Simulation summary

Compound; Space group; System; Method; Remark; Result; experiment
MnFe2Co; C2/m, #12; -3.6% [100] uniaxial strain, lateral dimensions fixed; GGA-PBE; -; "density of states within about 0.2 eV of the Fermi level 1.024 states/eV per atom; spin polarisation near the Fermi level 29.77 %; largest spin moment on one atom 2.329 μB; uniaxial stress, positive in tension -14.09 GPa"; -
AgCu5Sn2; Pm; +0.75% uniaxial strain along [100]; LDA; -; "density of states within about 0.2 eV of the Fermi level 0.263 states/eV per atom; energy relative to the unstrained cell 0.122 meV/atom; uniaxial stress, positive in tension 0.413 GPa"; -
Pb2NbZrO6; P4/mmm, #123; +1% (001) biaxial strain; GGA-PBE; -; "density of states within about 0.2 eV of the Fermi level 0.378 states/eV per atom; energy relative to the unstrained cell 2.833 meV/atom; mean in-plane stress, positive in tension 2.929 GPa"; -
InGa2N2As; P3m1, #156; pressurized to 6 GPa; GGA-PBEsol; -; density of states within about 0.2 eV of the Fermi level 0.162 states/eV per atom; -
PtNiGeSi; Pmn21, #31; lattice fixed to that of PtPdGeSi; LDA; -; density of states within about 0.2 eV of the Fermi level 0.300 states/eV per atom; -
Li2ScTa; Pmm2; +1.5% uniaxial strain along [100], other dimensions held; r²SCAN; doubtful: the average over energy may be far from the value at the Fermi level itself, and can even change the other way; density of states within about 0.2 eV of the Fermi level 0.707 states/eV per atom; -
Ge2Ga2Te5; P-3m1, #164; -2.4% (0001) biaxial strain; r2SCAN+rVV10; doubtful: the k-mesh, or the interpolation on it, may be too coarse; density of states within about 0.2 eV of the Fermi level 0.379 states/eV per atom; -
Ni3Cu3Sn2; R-3m, #166; -; r²SCAN; -; density of states within about 0.2 eV of the Fermi level 0.411 states/eV per atom; -
CuO; P42/mmc, #131; -; GGA-PBEsol; -; "density of states within about 0.2 eV of the Fermi level 0.551 states/eV per atom; mean Fermi velocity 3.024 10⁵ m/s"; -
TiAl2; Cmmm; +3.6% shear strain between [010] and [100]; SCAN; -; density of states within about 0.2 eV of the Fermi level 0.397 states/eV per atom; -
RuPd4AlI2; -; two-dimensional (2D) nanosheet, strained +2% along both in-plane axes; GGA-PBEsol; -; "density of states within about 0.2 eV of the Fermi level 0.946 states/eV per atom; energy relative to the unstrained cell 6.341 meV/atom; mean in-plane stress, positive in tension 2.226 N/m"; -
AsRuO3; R3m, #160; -; GGA-PBE; -; density of states within about 0.2 eV of the Fermi level 0.617 states/eV per atom; -
ordered Hf0.5Zr0.5N; P4/mmm, #123; -; r²SCAN; -; "density of states within about 0.2 eV of the Fermi level 0.306 states/eV per atom; mean Fermi velocity 10.27 10⁵ m/s"; -
TaVS5; Pm, #6; pressurized to 2.5 GPa; GGA-PBEsol; -; density of states within about 0.2 eV of the Fermi level 0.452 states/eV per atom; -
TaReMo2P4; Pmm2, #25; -; GGA-PBE; -; density of states within about 0.2 eV of the Fermi level 0.375 states/eV per atom; -
NiAl2; P-3m1, #164; -; r²SCAN; -; density of states within about 0.2 eV of the Fermi level 0.394 states/eV per atom; -
Si3CGe2; P3m1, #156; +1% (0001) biaxial strain; GFN1-xTB (tight binding); -; "density of states within about 0.2 eV of the Fermi level 0.056 states/eV per atom; energy relative to the unstrained cell 1.585 meV/atom; mean in-plane stress, positive in tension 1.492 GPa"; -
Ba2Bi; I4/mmm, #139; -; GGA-PBE; -; density of states within about 0.2 eV of the Fermi level 0.616 states/eV per atom; -
HfZrB2; P4/mmm; -; GGA-PBE; -; "density of states within about 0.2 eV of the Fermi level 0.577 states/eV per atom; mean Fermi velocity 6.388 10⁵ m/s; Drude plasma energy (mean over directions) 6.810 eV; Drude plasma energy (in the basal plane) 6.819 eV; Drude plasma energy (along c) 6.792 eV; resistivity times mean free path, ρλ (mean over directions) 7.220 10⁻¹⁶ Ω m²"; -
ordered Zr0.5Ti0.5C; P4/mmm, #123; -; r²SCAN; -; "density of states within about 0.2 eV of the Fermi level 0.135 states/eV per atom; shear modulus (Hill average) 176.0 GPa; Young's modulus (Hill average) 423.5 GPa; elastic constant C11 468.3 GPa; elastic constant C12 130.7 GPa; elastic constant C13 111.7 GPa"; -
RuIr; P4/mmm, #123; -; revPBE; -; "density of states within about 0.2 eV of the Fermi level 0.957 states/eV per atom; mean Fermi velocity 6.644 10⁵ m/s"; -
Hf2Zr2C3N; R-3m, #166; +2.4% (0001) biaxial strain; GGA-PBE; -; "density of states within about 0.2 eV of the Fermi level 0.161 states/eV per atom; energy relative to the unstrained cell 22.74 meV/atom; mean in-plane stress, positive in tension 11.65 GPa"; -
PdAuSn8; C222, #21; -; TPSS; -; density of states within about 0.2 eV of the Fermi level 0.437 states/eV per atom; -
TaWRu2; Pmmm; at 15 GPa; AM05; -; "density of states within about 0.2 eV of the Fermi level 0.988 states/eV per atom; mean Fermi velocity 4.507 10⁵ m/s"; -
ordered Sn0.5Ge0.4Si0.1; Cm, #8; +1% [010] uniaxial strain; revTPSS; -; "density of states within about 0.2 eV of the Fermi level 0.068 states/eV per atom; energy relative to the unstrained cell 0.616 meV/atom; uniaxial stress, positive in tension 0.728 GPa"; -
CdSnAsBi; R3m, #160; lattice fixed to that of CdSnSbBi; GGA-PBE; doubtful; density of states within about 0.2 eV of the Fermi level 0.091 states/eV per atom; -
TiNbN2; C2/m, #12; -1.5% [010] uniaxial strain; vdW-DF-cx; -; density of states within about 0.2 eV of the Fermi level 0.427 states/eV per atom; -
CoAuIn4; R-3m; -; GGA-PBE; -; density of states within about 0.2 eV of the Fermi level 0.601 states/eV per atom; -
FePt; R-3m, #166; -; MS2; -; "density of states within about 0.2 eV of the Fermi level 0.729 states/eV per atom; mean Fermi velocity 4.886 10⁵ m/s; spin polarisation near the Fermi level -50.46 %; largest spin moment on one atom 2.975 μB"; FePt (P4/mmm): ordered moment = 2.8 μB (for Fe, by neutron diffraction, on a bulk sample)
ZnSiSe3; -; two-dimensional (2D) nanosheet; revPBE; -; density of states within about 0.2 eV of the Fermi level 0.244 states/eV per atom; -
PdNiGe2; P21/m; -; GGA-PBEsol; -; density of states within about 0.2 eV of the Fermi level 0.349 states/eV per atom; -
CaCuP; P63/mmc, #194; -; r²SCAN; -; density of states within about 0.2 eV of the Fermi level 0.106 states/eV per atom; -